First-principles data

[r2SCAN+rVV10] Ba2Mg2As2S [R-3m]: net moment = 0.00 μB/atom
[r2SCAN] Rb₆K₁₂Tm₆RhV₁₁O₄₈ [P31m, #157] (remark: 4f moments left out): net moment = 0.00 μB/atom
[r2SCAN] PdPt₅ [P3̄m1, #164]: shear modulus = 60 GPa, Young's modulus = 167 GPa
[r2SCAN] Mn2AlSiAs4 [I-4]: shear modulus = 18 GPa, Young's modulus = 50 GPa
[r2SCAN+U+rVV10] Ba₂NiF₆ [I4/mmm, #139]: shear modulus = 37 GPa, Young's modulus = 95 GPa
[r2SCAN] LiNi4Ga3Rh4O16 [P-4m2] (remark: the magnetic order is undecided): net moment = 0.21 μB/atom
[HSE06+D3] MgS [R3m, #160]: volume = 16.9 Å³/atom; vs observed: MgS (Fm-3m): volume 17.61 Å³/atom (diffraction)
[r2SCAN] Fe₂Co₂BeAs₂ [I4/m, #87]: energy of formation = -0.05 eV/atom
[r2SCAN+rVV10] Li₃Al₃Sb₄ (100) [P4̄2m, #111]: surface energy = 0.64 J/m2
[HSE06] Ba₃Bi₂(PO₄)₄ [C2/c, #15]: calculated least direct gap = 5.60 eV, calculated band gap with spin-orbit coupling = 4.83 eV, density = 5.35 g/cm³, energy above competing phases = -13 meV/atom
[r2SCAN+D4] GaTe [Cmc2₁, #36]: volume = 30.9 Å³/atom; vs observed: GaTe (C2/m): volume 29.94 Å³/atom (diffraction)
[the study of adsorption in HSE06+D4 (starting from r2SCAN's structures)] Ti₃Al₅ (001) [C2/m, #12]: adsorption energy of H by HSE06+D4 = -0.56 eV, adsorption energy of N by HSE06+D4 = -1.57 eV, adsorption energy of H less that of N by HSE06+D4 = 1.00 eV
[r2SCAN] zinc-blende BeO, non-spin-polarized: density = 3.04 g/cm³, cohesive energy = 6.29 eV/atom; vs observed: BeO (P63mc): density 2.9 g/cm³ (ceramic, 99.5% BeO), cohesive energy 6.07 eV per atom
[r2SCAN] Lu₈Si₈O₂₇ [P1, #1], neutral vacancy on the Si sublattice (V_Si): change of the net moment by a vacancy = 0.00 μB
[HSE06] BaSr₂ONF [Pnma, #62], non-spin-polarized: calculated band gap = 2.47 eV
[r2SCAN+U] PbVO₄ [C2/c, #15]: energy of formation = -1.90 eV/atom
[r2SCAN] KUVO6 [P21/c]: shear modulus = 19 GPa, Young's modulus = 49 GPa
[r2SCAN] Hf₃Si [P4₂/n, #86]: shear modulus = 74 GPa, Young's modulus = 187 GPa
[r2SCAN+U] Rh₂MoO₆ [P4₂/mnm, #136]: largest atomic moment = 0.68 μB, magnetisation = 0.00 T, size of the spin polarisation at Fermi level = 67 %
[r2SCAN] Ca₄Al₂Sb₂Se₃ [R3̄m, #166], neutral vacancy on the Se sublattice (V_Se): change of the net moment by a vacancy = 0.00 μB
[r2SCAN] AgCu₂VTe₄ (111) [P4̄2m, #111] (remark: may be polar): surface energy = 0.48 J/m2
[r2SCAN+rVV10] TeClF₅ (11̄1) [P1, #1]: surface energy = 0.15 J/m2
[r2SCAN] Ni2Cd3Si [Fd-3m]: density = 8.84 g/cm³, energy above competing phases = 86 meV/atom, cohesive energy = 3.04 eV/atom, states at Fermi level = 0.35 per eV per atom
[r2SCAN+rVV10] BaMg₂Bi₂ [I4/mmm, #139]: density = 6.26 g/cm³, energy above competing phases = 21 meV/atom, cohesive energy = 2.96 eV/atom; vs observed: BaMg2Bi2 (Al2CaSi2 type, P-3m1): density 5.95 g/cm³ (X-ray density)
[r2SCAN+rVV10] Na3BiSe4 [I-43m]: energy of formation = -0.77 eV/atom
[r2SCAN] Rb₃Pd₉Ge₄Si₂ [Imma, #74]: energy of formation = -0.46 eV/atom
[r2SCAN] KTaN2 [R3], interstitial He: binding energy of one added He atom = -0.01 eV, volume that one added He atom takes up = 0.1 Å³, change of the cell's net moment with one He atom added = 0.00 μB
[r2SCAN+U+rVV10] MoSiO₅ (110) [Pnma, #62]: surface energy = 0.57 J/m2
[r2SCAN+rVV10] CsVO₂Cl₂ (101) [Pnma, #62]: surface energy = 0.22 J/m2
[r2SCAN+rVV10] Rb₂MoS₄ (111) [Pnma, #62]: surface energy = 0.27 J/m2
[r2SCAN+D4] Sb₄SiTe₇ [P3̄m1, #164]: density = 6.19 g/cm³, energy above competing phases = 66 meV/atom
[r2SCAN+rVV10] CdZnTeSe [R3m]: density = 5.65 g/cm³, energy above competing phases = 32 meV/atom, cohesive energy = 2.70 eV/atom